Calculated properties

formula, space group, case, method, remark, result, observed
Pt₂Ni₃B₂, "C2/m, #12", -, LDA (VWN), -, density of states within about 0.2 eV of the Fermi level 0.485 states/eV per atom, -
Hf₇Te, "Fm3̄m, #225", -, MACE-MPA-0 (machine-learned potential), without LO-TO splitting, top optical phonon 69 cm-1, -
CaCu₂Zn₃O₆, "P31m, #157", -, r²SCAN, -, energy of formation -1.47 eV/atom, -
NaAuSe₂, "C2/m, #12", -, MACE-MPA-0 (machine-learned potential), -, shear modulus (Hill average) 12.02 GPa; Young's modulus (Hill average) 31.93 GPa; Poisson's ratio (Hill average) 0.328; longitudinal speed of sound in a polycrystal 2.881 km/s; transverse speed of sound in a polycrystal 1.456 km/s; elastic Debye temperature 160.7 K, -
NaTaO₂, "R3m, #160", -, GGA-PBEsol, -, elastic constant C33 279.1 GPa; elastic constant C44 59.85 GPa; Poisson's ratio (Hill average) 0.239; longitudinal speed of sound in a polycrystal 5.771 km/s; transverse speed of sound in a polycrystal 3.379 km/s; elastic Debye temperature 502.7 K, -
Fe₄Co₂SiGe, "P4̄m2, #115", -, optPBE-vdW, -, density of states within about 0.2 eV of the Fermi level 0.423 states/eV per atom; spin polarisation near the Fermi level 43.35 %; largest spin moment on one atom 2.649 μB, -
YSbS, Pmmn, on the lattice of YAsS, GGA-PBEsol, -, elastic Debye temperature 390.1 K, -
CSe2, Pbcn, at 4 GPa, HSE, doubtful: it includes the strain energy of another functional's geometry, enthalpy relative to the P42/mnm structure -18.61 meV/atom, -
Ca₂HfZrSb₄, "P2/m, #10", -, r²SCAN, -, energy of formation -0.94 eV/atom, -
CaSc2O4, Pnma, at 5 GPa, PET-MAD-S 1.6 (machine-learned potential), -, volume 11.4 Å³/atom, CaSc2O4 (Pnma) at ambient pressure: volume 11.80 Å³/atom (diffraction)
Sc₅In₃, "Cmmm, #65", -, r²SCAN, doubtful: it relaxed to a cell whose proportions differ from the given one's by over 8%, volume 23.1 Å³/atom, -
SiCl₂F₃I, "Cmce, #64", at 2 GPa, r2SCAN+D3(BJ), -, mean electron mass 1.49 m_e, -